Computed values

| Compound | Space group | System | Method | Remark | Result | measured |
|---|---|---|---|---|---|---|
| BaO3 | No. 41 | external pressure of 10 GPa | HSE06 | without LO-TO splitting | top optical phonon 1006 cm⁻¹ | - |
| ordered LaAl0.5Ga0.5 | No. 38 | - | MACE-MPA-0 (machine-learned potential) | doubtful: the cell is unstable against strain in DFT | shear modulus (Hill average) 15.36 GPa; Young's modulus (Hill average) 40.42 GPa; Poisson's ratio (Hill average) 0.316; longitudinal speed of sound in a polycrystal 3.241 km/s; transverse speed of sound in a polycrystal 1.682 km/s; elastic Debye temperature 183.2 K | - |
| CaNiPd | No. 74 | - | HSE06 | doubtful: it includes the strain energy of another functional's geometry | energy of formation -0.44 eV per atom | - |
| CsLaTe2 | No. 160 | uniaxial strain ε = +1.2% along [11-20] | DSH | - | calculated smallest direct gap 3.354 eV | - |
| TiAu4Ag | No. 12 | - | LDA (VWN) | doubtful: the cells may differ in a second way, such as a distortion that only some of them made, so their differences needn't come from the stated change | density of states within about 0.2 eV of the Fermi level 0.601 states/eV per atom | - |
| Ga3AlP2Sb2 | No. 160 | with the lattice vectors of Ga3AlAs2Sb2 | SevenNet-0 (machine-learned potential) | - | lowest optical phonon at the zone centre (negative if imaginary) 41.14 cm⁻¹ | - |
| CaCoOS | No. 36 | - | LDA | - | largest spin moment on one atom 1.887 μB | CaCoOS (P63mc): ordered moment 2.72 μB (for Co, 8 K, neutron powder diffraction) |
| Zr2TaSi6 | No. 21 | - | PBEsol | - | energy of formation -0.63 eV per atom | - |